Computed values

Fr4ZnP2 (R-3m) by HSE06 hybrid DFT => theoretical widest DOS gap near the Fermi level E_F 0.937 eV, theoretical E_LUMO − E_HOMO 0.937 eV
K3OBr (P4/mbm), neutral V_{Br}, supercell of 30 atoms by DFT (PBEsol) (remark: doubtful: the moment doesn't fit the electron count, so bands are partly filled on this k-mesh) => theoretical widest DOS gap near the Fermi level E_F 0.229 eV, theoretical E_LUMO − E_HOMO 0.000 eV
cinnabar-phase cadmium telluride, vanadium-for-Cd substitution, 1/12 substitution by mTASK => theoretical widest DOS gap near the Fermi level E_F 1.394 eV, theoretical E_LUMO − E_HOMO 1.394 eV [experiment: undoped CdTe (phase not stated): band gap 1.5 eV (bulk crystal)]
alpha-silicon nitride (P31c), Cd_{Si} (site 2 of 2), 1/12 substitution by r2SCAN meta-GGA (remark: doubtful: the moment doesn't fit the electron count, so bands are partly filled on this k-mesh) => theoretical widest DOS gap near the Fermi level E_F 3.750 eV, theoretical E_LUMO − E_HOMO 0.000 eV [experiment: undoped Si3N4 (P31c): optical gap 5.6 eV (powder, diffuse reflectance edge)]
CaY2Se4 (P2/m), Bi_{Se} (4-fold site), 1/16 substitution by DFT (PBEsol) (remark: doubtful) => theoretical widest DOS gap near the Fermi level E_F 0.215 eV
ordered In0.8Al0.2N (I-4m2) by HSE06 hybrid DFT => theoretical widest DOS gap near the Fermi level E_F 1.036 eV, theoretical E_LUMO − E_HOMO 1.036 eV
Cd3SnTe4 (I-42m), neutral V_{Cd} (site 2 of 2), supercell of 32 atoms by HSE06 hybrid DFT => theoretical widest DOS gap near the Fermi level E_F 0.991 eV, theoretical E_LUMO − E_HOMO 0.000 eV
Na2ZnGeO4 (Pc), S_{O} (site 1 of 4), 1/16 substitution by r²SCAN-L => theoretical widest DOS gap near the Fermi level E_F 2.721 eV, theoretical E_LUMO − E_HOMO 2.721 eV
cesium manganese bromide (CsMnBr3) (P63/mmc), neutral V_{Mn}, supercell of 30 atoms by HSE06 hybrid DFT (remark: not the ground state) => theoretical widest DOS gap near the Fermi level E_F 2.608 eV, theoretical E_LUMO − E_HOMO 0.897 eV, total magnetization of the cell 23 μ_B, largest single-site spin moment (m_max) 4.551 μ_B
potassium tetrafluoropalladate(II) (K2PdF4) (P4/mmm), neutral V_{F}, supercell of 28 atoms by DD-PBE0 (remark: doubtful) => theoretical widest DOS gap near the Fermi level E_F 6.017 eV
Pb3Mn3P2TeO14 (P321) by DD-r²SCANH (remark: not the ground state) => theoretical widest DOS gap near the Fermi level E_F 4.493 eV, theoretical E_LUMO − E_HOMO 4.493 eV, largest single-site spin moment (m_max) 4.327 μ_B
Rb2ScAgF6 (R-3) by DFT-LDA => theoretical widest DOS gap near the Fermi level E_F 2.926 eV, theoretical E_LUMO − E_HOMO 2.926 eV